Computed values

compound, space group, case, functional, remark, result, expt.
Cd3ZnS3Se, Amm2, -, RS-DDH, -, calculated largest gap near EF 1.970 eV; calculated HOMO-LUMO gap 1.970 eV, -
MnGa₄, R-3m, -, DFT-PBEsol, -, lattice parameter along the a axis 7.803 Å; lattice constant c 4.776 Å, -
Mn₂ZrWO₈, Cmmm, "(100) slab, thickness t = 9.7 Å", HISS, not the ground state, calculated band gap Eg 1.65 eV, -
TaCo2Al, Fm-3m, -, hybrid DFT (HSE06), -, "near-Fermi-level density of states (DOS, window half-width ≈ 0.4 eV) 0.186 states/eV per atom; maximum local spin moment 1.374 μ_B", ordered moment 0.75 μB (for Co)
T′-lanthanum cuprate, I4/mmm, "Pd on the Cu site, 1 out of 5", DFT-PBEsol, -, "near-Fermi-level density of states (DOS, window half-width ≈ 0.4 eV) 0.317 states/eV per atom", -
YNi₂Sb₂, -, "thin (100)-oriented layer, slab thickness of about 9 Å, indexed in the ordered cell, Ni atoms nearest the surface replaced with Pd", DFT-PBEsol, -, work function φ 4.35 eV, -
ordered AlP₀.₅As₀.₅, R3, -, DFT (r2SCAN), -, lattice parameter along the a axis 9.677 Å; lattice constant c 11.85 Å, -
LaSn, Cmcm, "(001) slab, thickness t = 6.6 Å", DFT (r2SCAN), -, "near-Fermi-level density of states (DOS, window half-width ≈ 0.2 eV) 1.169 states/eV per atom", -